[r2SCAN] B1 yttrium monosulfide: atomic volume = 21.1 Å3/atom [experimental value: volume = 20.65 Å³/atom (diffraction)]
[LDA] trigonal NaLiSc₂S₄ in #156, pressure: 16 GPa: calculated band gap = 0.86 eV
[PBEsol] rhombohedral CdLaPd₂ in #166: DOS near EF (about ±0.2 eV) = 0.518 states/eV per atom, avg. Fermi velocity vF = 4.947 10⁵ m/s
[PET-OMAD-S (machine-learned potential)] tetragonal ordered In₀.₅Ga₀.₅Bi in #122: arithmetic mean of the Voigt and Reuss shear moduli = 15.02 GPa, Young's modulus E in the Hill approximation = 39.66 GPa, elastic stiffness c11 = 49.22 GPa, elastic stiffness c12 = 30.79 GPa, elastic stiffness c13 = 30.50 GPa, elastic stiffness c33 = 48.52 GPa
[EAM (force field)] trigonal AgCo₄Ni₃ in #156, biaxially strained by -2.25% in the (0001) plane: energy difference ΔE with respect to the unstrained lattice = 12.21 meV/atom, mean biaxial stress (tension positive) = -7.764 GPa
[LDA] Sn2SSe3 in Cm (remark: doubtful: it includes the strain energy of another functional's geometry): formation energy from the elements = -0.22 eV/atom
[SevenNet-l3i5 (machine-learned potential)] tetragonal Pt₂Pd₈MgInGe₂ in #139, biaxially strained by +3.6% in the (001) plane: atomic volume = 16.8 Å3/atom
[PET-OMat-S (machine-learned potential)] orthorhombic MnFeCo₃Ni₃ in #38: B0 = 168 GPa
[optB86b-vdW] orthorhombic carbon dioxide (CO₂) in #64: atomic volume = 14.1 Å3/atom [experimental value: CO2 (Pa-3): volume = 14.82 Å³/atom (150 K, diffraction)]
[HSE06+D3(BJ)] triclinic C₁₀H₈Br₂Cl₂N₂Pd in #2: lowest zone-centre optic mode frequency (negative when imaginary) = 40.62 cm-1
[MACE-MPA-0 (machine-learned potential)] Zr2Al2C3 in C2/m: arithmetic mean of the Voigt and Reuss shear moduli = 108.4 GPa, Young's modulus E in the Hill approximation = 269.6 GPa, νH = 0.244, longitudinal acoustic velocity (polycrystalline average) = 8.055 km/s, speed of sound (shear waves, polycrystal) = 4.688 km/s, Debye characteristic temperature from elastic data = 656.7 K
[r2SCAN] rhombohedral MnNbO₃ in #167, AFM, alternating (0001) planes: calculated band gap = 0.00 eV
[HSE06] triclinic Cd₂SiGeP₃As in #1: calculated band gap = 1.90 eV
[PBEsol] Ga3In2SbN3As3 in P31m: atomic volume = 18.5 Å3/atom
[MGGAC] Cr7Ir in P4/mmm (remark: doubtful): net spin moment = 0.34 μ_B/atom
[r2SCAN+rVV10] rhombohedral CdMoF₆ in #148, biaxially strained by +0.8% in the (0001) plane: maximum spin magnetic moment on a single atom = 1.277 μ_B, energy difference ΔE with respect to the unstrained lattice = 0.182 meV/atom, mean biaxial stress (tension positive) = 0.255 GPa